DFT results

DFT-HSE06 predicts that MgCu$_2$S$_2$ (space group P$\bar{3}$m1) has a calculated band gap E$_g$ of 2.1 eV.

DFT-HSE06 predicts that BeSiB2O6 (space group P1) has a calculated band gap E$_g$ of 8.1 eV.

DFT-r2SCAN predicts that Sn$_2$Au$_4$Cs (space group Cmme) has a volume per atom of 30 Å3/atom.

r2SCAN+rVV10 gives AlCsCl$_4$ (space group I4$_1$/a) a calculated band gap E$_g$ of 6.1 eV.

DFT-PBE predicts that ZrCuCsSe$_3$ (space group Cmcm) has a mass per unit volume of 5.28 g/cm3, a decomposition energy (negative if stable) of -61 meV atom⁻¹ and a cohesive energy of 4.20 eV atom⁻¹.

r2SCAN fit to orders, Monte Carlo gives FeCuS$_2$ (space group I$\bar{4}$2d) (transition: Néel) an antiferromagnetic ordering temperature T_N by total-energy mapping of 865 K. When it is measured, the Néel temperature is 550 °C (chalcopyrite).

DFT-r2SCAN predicts that Fe3Rh4Sb5 (space group P-43m) has an enthalpy of formation of -0.2 eV atom⁻¹.

DFT-PBE gives Sn$_3$InIr (space group P3$_1$21) a volume per atom of 24 Å3/atom.

r2SCANh predicts that InIrK$_2$H$_6$ (space group Fm$\bar{3}$m) has a calculated E$_g$^dir of 1.63 eV, a calculated band gap including spin-orbit coupling of 1.60 eV, a mass per unit volume of 4.76 g/cm3 and a decomposition energy (negative if stable) of 74 meV atom⁻¹.

DFT-r2SCAN gives CoSr$_3$O$_5$ (space group P$\bar{3}$) a calculated E$_g$^dir of 0.92 eV.

DFT-r2SCAN gives PtLaSi (space group Imm2) a volume per atom of 21 Å3/atom.

DFT-HSE06 predicts that CuAgK$_2$O$_4$ (space group Immm) has a calculated E$_g$^dir of 3.06 eV.

DFT-r2SCAN gives Ta4SiO12 (space group I-4) a magnetic moment per atom of 0.0 μ_B/atom.

DFT-r2SCAN gives Mo$_2$VC$_2$ (space group C2/m) a volume per atom of 11 Å3/atom.

DFT-r2SCAN gives MnLa$_3$As$_3$O (space group R3m) a calculated band gap E$_g$ of 0.4 eV.

r2SCAN+D4 predicts that C$_5$H$_9$O$_3$NS (space group P1) has a magnetic moment per atom of 0.0 μ_B/atom.

DFT-r2SCAN predicts that Sn$_4$BaTe$_5$ (space group R$\bar{3}$m) has a calculated E$_g$^dir of 0.59 eV.

DFT-r2SCAN gives IrRhSi$_2$ (space group P2$_1$/m) (spin polarization neglected) a bulk modulus of 219 GPa.

DFT-r2SCAN gives antipolar orthorhombic ZrO$_2$ an enthalpy of formation of -3.7 eV atom⁻¹. When ZrO2 (phase not stated) is measured, the formation enthalpy is -1090 kJ/mol (298 K).

r2SCAN+rVV10 predicts that CuBi$_2$O$_2$I$_3$ (space group C222$_1$) has a mass per unit volume of 7.52 g/cm3, a decomposition energy (negative if stable) of 58 meV atom⁻¹ and a cohesive energy of 3.22 eV atom⁻¹.

DFT-PBE gives Li$_6$TeO$_6$ (space group R$\bar{3}$) a volume per atom of 11 Å3/atom. In experiments on it, the volume is 9.70 Å³/atom (diffraction).

DFT-r2SCAN gives VLi$_3$H$_6$ (space group R$\bar{3}$) a magnetic moment per atom of 0.0 μ_B/atom.

r2SCANh gives MgCN$_2$ (space group I$\bar{4}$m2) a calculated band gap E$_g$ of 4.9 eV.

DFT-HSE06 predicts that BeInAsTe (space group Pmn21) has a calculated band gap E$_g$ of 2.0 eV.